Simulation summary

| Compound | Symmetry | Theory | Remark | Result | lab value |
|---|---|---|---|---|---|
| Co21Zn2C6 | Fm-3m | DFT-PBEsol | the magnetic order is undecided | maximum magnetic moment on an individual atom 1.62 μB; net magnetization 0.69 T; magnitude of the spin polarisation of the Fermi-level density of states 2 %; E(lowest non-FM order) − E(FM) 4 meV per magnetic atom | - |
| LiTl2CeF6 | Fm-3m | r²SCAN+U | the magnetic order is undecided | maximum magnetic moment on an individual atom 0.92 μB; net magnetization 0.07 T; E(lowest non-FM order) − E(FM) 0.0 meV per magnetic atom | - |
| LiMg5NiScO8 | P4/mmm | r²SCAN+U | - | maximum magnetic moment on an individual atom 1.66 μB; net magnetization 0.00 T; E(lowest non-FM order) − E(FM) -92 meV per magnetic atom | - |
| Fe4SiBi2 | I4/mcm | DFT (r2SCAN) | - | maximum magnetic moment on an individual atom 2.60 μB; net magnetization 0.97 T; magnitude of the spin polarisation of the Fermi-level density of states 54 %; E(lowest non-FM order) − E(FM) 10.1 meV per magnetic atom | - |
| NiTa3S6 | P6322 | DFT (r2SCAN) | - | maximum magnetic moment on an individual atom 1.19 μB; net magnetization 0.00 T; magnitude of the spin polarisation of the Fermi-level density of states 0.00 %; E(lowest non-FM order) − E(FM) -14 meV per magnetic atom | - |
| TaW2CoB3 | Cmcm | DFT (r2SCAN) | the magnetic order is undecided | maximum magnetic moment on an individual atom 0.45 μB; net magnetization 0.09 T; magnitude of the spin polarisation of the Fermi-level density of states 2 %; E(lowest non-FM order) − E(FM) 5 meV per magnetic atom | - |
| ThFeGe2 | P21/m | DFT (r2SCAN) | - | maximum magnetic moment on an individual atom 1.94 μB; net magnetization 0.00 T; magnitude of the spin polarisation of the Fermi-level density of states 0.00 %; E(lowest non-FM order) − E(FM) -51 meV per magnetic atom | - |
| CuO (copper(II) oxide) | P42/mmc | r²SCAN+U+rVV10 | - | maximum magnetic moment on an individual atom 0.64 μB; net magnetization 0.00 T; E(lowest non-FM order) − E(FM) -25 meV per magnetic atom | CuO (monoclinic tenorite, AF1 collinear AFM phase, C2/c): ordered moment 0.68 μB (for Cu, neutron diffraction) |
| Ba4Nd2Cu5TaO14 | P4/mbm | DFT (r2SCAN) | 4f moments left out | maximum magnetic moment on an individual atom 0.50 μB; net magnetization 0.00 T; magnitude of the spin polarisation of the Fermi-level density of states 0.00 %; E(lowest non-FM order) − E(FM) -64 meV per magnetic atom | - |
| Co3Ni4Ga5 | P-3m1 | DFT (r2SCAN) | the magnetic order is undecided | maximum magnetic moment on an individual atom 2.15 μB; net magnetization 0.44 T; magnitude of the spin polarisation of the Fermi-level density of states 28 %; E(lowest non-FM order) − E(FM) 2 meV per magnetic atom | - |
| LaNi4Ru | P-62m | DFT (r2SCAN) | - | maximum magnetic moment on an individual atom 0.41 μB; net magnetization 0.17 T; magnitude of the spin polarisation of the Fermi-level density of states 46 %; E(lowest non-FM order) − E(FM) 8.4 meV per magnetic atom | - |
| GdAg24AlRh6F48 | P1 | DFT (r2SCAN) | the magnetic order is undecided | maximum magnetic moment on an individual atom 6.83 μB; net magnetization 0.07 T; E(lowest non-FM order) − E(FM) 0.0 meV per magnetic atom | - |